Simulation summary

According to DFT-HSE06, Ta4SiCN2 (space group Pmm2) has a ΔHf of -0.45 eV per atom.
According to DFT-PBEsol, Li2SrSnTe2Se2 (space group Fmm2) has a computed energy gap of 0.90 eV.
At the DFT-PBEsol level, Sc2ZrPd2Pt (space group Immm) shows a volume of 18.3 Å3/atom.
At the DFT-r2SCAN level, La2InSi (space group Amm2) shows a volumetric mass density of 5.910 g/cm³, a mean nearest-neighbor separation of 3.009 Å, a unit cell dimension a of 4.282 Å, a lattice constant b of 4.706 Å, a lattice constant c of 11.73 Å and a mean bond length between the In site and its 2 nearest neighbours of 2.762 Å.
According to PET-OMat-S (machine-learned potential), Ga (space group Cmcm) (under 3 GPa pressure) has a volume of 18.1 Å3/atom. In experiments on Ga (Cmcm) at ambient pressure, the volume is 18.68 Å³/atom (257 K, diffraction).
According to DFT-HSE06, Na2Ga2S3Se (space group C2) has a volume of 24.0 Å3/atom.
At the DFT-r2SCAN level, B5N2P2As (space group I-4m2) (uniaxial strain ∥ [001]: -2%) shows a lowest optical phonon frequency at Γ (imaginary shown as negative) of 171.2 cm-1.
At the MACE-MPA-0 (machine-learned potential) level, LaCeY6Ag4 intermetallic (space group I4/mmm) shows a G_Hill of 24.87 GPa, a Hill Young's modulus EH of 62.72 GPa, a frequency of the highest optical mode at Γ in the computed cell of 125.3 cm-1, an alloy formation enthalpy from the P4/mmm parent compounds LaY3Ag2 and CeY3Ag2 of 4.226 meV atom⁻¹, a νH of 0.261 and a longitudinal wave speed cL in a polycrystal of 3.492 km s⁻¹.
According to MACE-MPA-0 (machine-learned potential), In4Bi intermetallic (space group P-3m1) has a G_Hill of 3.74 GPa, a Hill Young's modulus EH of 10.80 GPa, a C11 of 39.42 GPa, a C12 of 31.93 GPa, a C13 of 25.84 GPa and a C33 of 41.79 GPa.
At the PET-OMat-S (machine-learned potential) level, MnSn2 intermetallic (space group P4/mmm) (remark: not the ground state) shows a lowest optical phonon frequency at Γ (imaginary shown as negative) of 67.92 cm-1.
According to DD-RSH-CAM, Na2CuPS4 (space group I-4) has a computed energy gap of 4.31 eV.
According to DFT-r2SCAN, Y2TeSeF2 (space group C2/m) has a mean Se–neighbor distance (4 nearest neighbors) of 2.864 Å and a mean Te–neighbor distance (4 nearest neighbors) of 3.017 Å.
At the DFT-r2SCAN level, the lithium scandium gallium sulfide Li2ScGaS4 (space group I-4) shows a volume of 21.5 Å3/atom.
According to DFT-PBEsol, the gold indium telluride AuInTe4 (space group C2/m) (under biaxial strain of +3% in the (001) plane, other dimensions fixed) has a lowest optical phonon frequency at Γ (imaginary shown as negative) of -61.40 cm-1.
According to PET-OMat-S (machine-learned potential), TiPS (space group Immm) has a lowest optical phonon frequency at Γ (imaginary shown as negative) of 171.9 cm-1.
According to DFT-HSE06, CaGa2B2O7 (space group R32) has a volumetric mass density of 3.137 g/cm³, a mean nearest-neighbor separation of 1.548 Å, a unit cell dimension a of 4.855 Å, a lattice constant c of 24.36 Å and a mean bond length between the Ca site and its 6 nearest neighbours of 2.382 Å.